DFT results

Formula	Symmetry	System	Functional	Remark	Result	measured
ordered Al₂Se₂.₅S₀.₅	P1	-	AM05	-	heat of formation -0.81 eV per atom	-
AuRb₂Br₃Cl	Amm2	-	LDA	doubtful: it includes the strain energy of another functional's geometry	heat of formation -1.33 eV per atom	-
YLiC	F4̄3m	-	DD-RSH-CAM	-	calculated smallest direct gap 1.357 eV	-
C3S (Ca₃SiO₅)	P4̄3m	-	HSE06	-	calculated bandgap energy 4.93 eV	-
TaNaN₂	R3̄m	at p = 10 GPa	GW (G₀W₀@PBE)	-	calculated bandgap energy 1.91 eV	-
Co₂SrGe₂	I4/mmm	same cell size and shape as SrRu₂Ge₂	BLYP	-	net magnetic moment μ 0.27 Bohr magnetons per atom	-
Au₂Ta	P6/mmm	-	HSE06	without LO-TO splitting	highest Γ-point phonon frequency 174 cm^-1	-
Sr3In4	Immm	-	PET-OMAD-S (machine-learned potential)	-	Voigt–Reuss–Hill shear modulus 19.41 GPa; VRH Young's modulus 47.29 GPa; VRH Poisson's ratio 0.218; longitudinal wave velocity of the polycrystalline aggregate 3.187 km/s; polycrystalline transverse sound velocity 1.914 km/s; Θ_D (elastic) 197.9 K	-
Al₂PdPt	Fm3̄m	-	PET-OMAD-S (machine-learned potential)	without LO-TO splitting	highest Γ-point phonon frequency 291 cm^-1	-
ordered Cd₀.₆Hg₀.₄Te	R3m	-	PET-MAD-S 1.6+D3(BJ) (machine-learned potential)	-	mean atomic volume 34.7 Å3/atom	-
PdTa₂	P4/nmm	+2.25% shear deformation between [001] and [100]	PBEsol	-	near-Fermi-level density of states (DOS, window half-width ≈ 0.2 eV) 0.808 states/eV per atom; E(ε) − E(0) 2.635 meV atom⁻¹; shear stress 2.185 GPa	-
Sc₂LuF₉	R3̄	-	B1WC	-	calculated bandgap energy 7.91 eV	-
Sb₂S₂Te	R3̄m	+1.5% equibiaxial strain in (0001)	r²SCAN+D3(BJ)	-	perpendicular strain ε_⊥ along the (0001) normal -1.613 %	-
Al4SiC4	P63mc	+1.5% biaxial strain in the (0001) plane	HSE06	without LO-TO splitting	highest Γ-point phonon frequency 933 cm^-1	-
KPd2H	Fd-3m	-	PBEsol on HSE06 bands + spin-orbit coupling	-	isotropically averaged hole mobility (T = 300 K) 26.18 cm² V⁻¹ s⁻¹	-
Au₂Sr	Fd3̄m	-	PBEsol	-	mean atomic volume 22.1 Å3/atom	Au2Sr (Imma): volume 24.15 Å³/atom (diffraction)
Sr2AlTaO6	P4/mmm	-	PBEsol	-	mean atomic volume 12.0 Å3/atom	-
YMg₅	Cmmm	+1.2% shear deformation between [001] and [100]	r2SCAN	-	lowest ω_opt(Γ) (< 0 if imaginary) 140.3 cm^-1	-
Sr₃NF₃	P2₁/m	-	r2SCAN	doubtful	hole effective mass (harmonic mean over directions) 4.774 mₑ	-
MoV₂Si	Ama2	-	PET-MAD-S 1.6 (machine-learned potential)	without LO-TO splitting	highest Γ-point phonon frequency 377 cm^-1	-
ordered NaSn₀.₅Ge₀.₅I₃	R3	-	EV93	-	hole effective mass (harmonic mean over directions) 0.222 mₑ	-
AlTiCe₂O₆	R3̄	-	LDA	-	max. atomic spin moment m_s 1.039 μB	-
calcium monoselenide (CaSe)	P6₃/mmc	-	r2SCAN	-	maximum zone-centre vibrational frequency of the computational cell 240.3 cm^-1	-
CuNi₂Si	I4/mmm	-	rev-vdW-DF2	-	near-Fermi-level density of states (DOS, window half-width ≈ 0.2 eV) 0.543 states/eV per atom; mean Fermi speed 5.041 10⁵ m/s	-
CsNa2SbSe2S2	Fmm2	-	r2SCAN	-	electron effective mass 0.94 mₑ	-
AlAgSe₂O₈	C2/m	-	DD-PBE0	-	calculated smallest direct gap 5.460 eV	-
Ba₄Sb₂O	I4mm	-	SCAN	-	mean atomic volume 36.5 Å3/atom	Ba4Sb2O (I4/mmm): volume 33.55 Å³/atom (diffraction)
BaVNiP2	I-4m2	-0.8% biaxial strain in the (110) plane	vdW-DF-cx	-	net magnetic moment μ 0.17 Bohr magnetons per atom	-
CaGeTe2	R-3m	-	PBEsol	-	heat of formation -0.81 eV per atom	-
LiVCoAl	F-43m	-2.4% biaxial strain in the (001) plane	PET-OMat-S (machine-learned potential)	without LO-TO splitting	highest Γ-point phonon frequency 529 cm^-1	-
TiZr₂Te₆	R3̄	-	r²SCAN+rVV10	without LO-TO splitting	highest Γ-point phonon frequency 233 cm^-1	-
InCu₂Hf	Fm3̄m	-	r2SCAN	doubtful: two programs disagree under PBEsol	electron-phonon coupling parameter 0.298	-